formula & space group & case & theory & remark & result & measured \\
\hline
Cu$_2$GeS$_2$Se & Imm2, #44 & - & WC & doubtful: it includes the strain energy of another functional's geometry & formation energy -0.33 eV per atom & - \\
Zr$_2$N$_2$O & C2/m, #12 & - & AM05 & - & formation energy -2.26 eV per atom & - \\
Zr$_3$CN$_2$ & Immm, #71 & - & hybrid DFT (HSE06) & doubtful: it includes the strain energy of another functional's geometry & formation energy -1.63 eV per atom & - \\
HfTi$_2$GaB & P4/mmm, #123 & - & DFT-PBEsol & - & elastic constant C33 337.7 GPa; elastic constant C44 72.23 GPa; Poisson's ratio (Hill average) 0.211; longitudinal speed of sound in a polycrystal 6.016 km/s; transverse speed of sound in a polycrystal 3.642 km/s; elastic Debye temperature 475.9 K & - \\
TaTi$_2$SiC$_4$ & P3m1, #156 & -2.4% axial strain in the [0001] direction & DFT (r2SCAN) & without LO-TO splitting & highest zone-center phonon 778 cm⁻¹ & - \\
CoBi$_2$O$_6$ & P$\bar{3}$1m, #162 & +2.4% axial strain in the [0001] direction & r2SCAN+rVV10 & - & density of states within about 0.2 eV of the Fermi level 0.278 states/eV per atom; spin polarisation near the Fermi level -94.17 %; largest spin moment on one atom 2.708 μB; energy relative to the unstrained cell 2.276 meV/atom; uniaxial stress, positive in tension 2.509 GPa & - \\
HfZrW$_2$Ge$_2$ & I4mm, #107 & lattice fixed to that of HfZrV$_2$Ge$_2$ & PET-OMAD-S (machine-learned potential) & without LO-TO splitting & highest zone-center phonon 281 cm⁻¹ & - \\
K$_2$Pb$_2$S$_3$ & C2/m, #12 & - & PET-OMAD-S (machine-learned potential) & - & shear modulus (Hill average) 9.58 GPa; Young's modulus (Hill average) 24.47 GPa; Poisson's ratio (Hill average) 0.278; longitudinal speed of sound in a polycrystal 2.672 km/s; transverse speed of sound in a polycrystal 1.483 km/s; elastic Debye temperature 154.8 K & - \\
La$_4$Pd$_2$Zn$_2$BC & I4/mmm, #139 & -2.4% axial strain in the [100] direction & MS0 & - & density of states within about 0.2 eV of the Fermi level 0.566 states/eV per atom & - \\
Rb$_2$SeBr$_4$I$_2$ & C2/m, #12 & - & DFT (r2SCAN) & doubtful & hole mass (harmonic mean over directions) 1.130 m_e & - \\
Mg$_4$CdZnO$_6$ & P$\bar{3}$m1, #164 & -1.6% axial strain in the [0001] direction & PET-OMat-S (machine-learned potential) & - & mean lattice thermal conductivity at 300 K 7.497 W/(m K); lattice thermal conductivity across the c axis at 300 K 8.190 W/(m K); lattice thermal conductivity along the c axis at 300 K 6.110 W/(m K); mean lattice thermal conductivity at 300 K with a single isotope of each element 7.672 W/(m K) & - \\
HfSb2 & P4/nmm & +2.25% shear strain between [110] and [001] & DFT-PBEsol & - & lowest optical phonon at the zone centre (negative if imaginary) 56.97 cm⁻¹ & - \\
Ca$_2$MgAsClI$_2$ & Pm, #6 & - & DD-r2SCANH+SOC & - & theoretical band gap 2.83 eV & - \\
Ti$_6$Al$_2$InN$_3$ & C2/m, #12 & - & DFT-PBEsol & - & bulk modulus 158 GPa & - \\
CoPdNi$_4$ & P2/m, #10 & - & PBEsol+DMFT & - & largest lasting moment of a d shell in the paramagnet 1.660 μB; largest instantaneous moment of a d shell 1.891 μB & - \\
N (nitrogen) & Cmcm, #63 & +3% axial strain along [010] at fixed cross-section & r2SCAN+D3(BJ) & - & theoretical smallest direct gap 7.692 eV & N2 (Pa-3): optical gap 8.5 eV (film, 6 K, VUV absorption) \\